Computed values

PbZrBa₂O₆ in Fm3̄m, -2% biaxial strain in the (001) plane
functional: GGA-PBEsol
computed band gap: 2.23 eV

ReSTe in R3m, at 2 GPa
functional: r²SCAN
computed band gap: 0.00 eV

ScIn2AlO6 in R3
functional: GGA-PBE
computed band gap: 2.92 eV

ZrHfPb₂O₆ in P4/mmm, at 4 GPa
functional: HSE06@PBE
computed band gap: 3.51 eV

MoWSTe₂Se in Pmn2₁, +1.2% biaxial strain in the (010) plane
functional: PBE+D3(BJ)
computed band gap: 0.57 eV

cubic double perovskite barium yttrium niobate, +1.5% biaxial strain in the (110) plane
functional: RPBE
computed band gap: 2.96 eV
measured: unstrained Ba2YNbO6 (Fm-3m): band gap = 3.8 eV (powder, diffuse reflectance)

NbW2GeSi5 in Cm
functional: GGA-PBE
computed band gap: 0.00 eV

Ta4Nb3C7 in R-3m, +3% biaxial strain in the (0001) plane
functional: GGA-PBEsol
computed band gap: 0.00 eV

TiZrSi₂ in Pmmn, at 12 GPa
functional: r2SCAN+rVV10
computed band gap: 0.00 eV

Sb4S3Te3, sheet
functional: PBE+D3(BJ)
computed band gap: 0.88 eV

MgO in P63mc
functional: HSE06@PBE
computed band gap: 5.06 eV
measured: MgO (Fm-3m): band gap = 7.7 eV (direct, optical)

ZrHfS₄ in P4̄m2
functional: WC
computed band gap: 0.69 eV

NbPI in P6̄m2
functional: LDA (VWN)
computed band gap: 0.00 eV

Pt2ReGa in Fm-3m, on the lattice of Pt2MnGa
functional: MS2
computed band gap: 0.00 eV

cubic perovskite barium bismuth oxide
functional: WC
computed band gap: 0.00 eV

AlGaIn₂O₆ in Cm
functional: PBE0@PBE
computed band gap: 3.70 eV

shandite-type Pb₂Pd₃S₂, -1% uniaxial strain along [11-20]
functional: GGA-PBE
computed band gap: 0.00 eV

VLi₃Te₃S in R3m
functional: HSE
computed band gap: 1.69 eV

AlAgCo in P3m1, +0.8% biaxial strain in the (0001) plane
functional: r²SCAN
computed band gap: 0.00 eV

BiGaNi₆ in Pmm2, +4.5% biaxial strain in the (010) plane
functional: DFT-LDA
computed band gap: 0.00 eV

Al₃Sb₂P in Cmc2₁
functional: PW91
computed band gap: 1.38 eV

Cd₂STe in P6₃mc
functional: HSE
computed band gap: 0.94 eV

cadmium metastannate in C2/m
functional: HSE06@PBE
computed band gap: 1.83 eV
measured: CdSnO3 (perovskite): band gap = 3.0 eV

rock-salt barium monosulfide
functional: GW (G₀W₀@LDA)
computed band gap: 3.65 eV
measured: band gap = 3.78 eV (rock salt, indirect)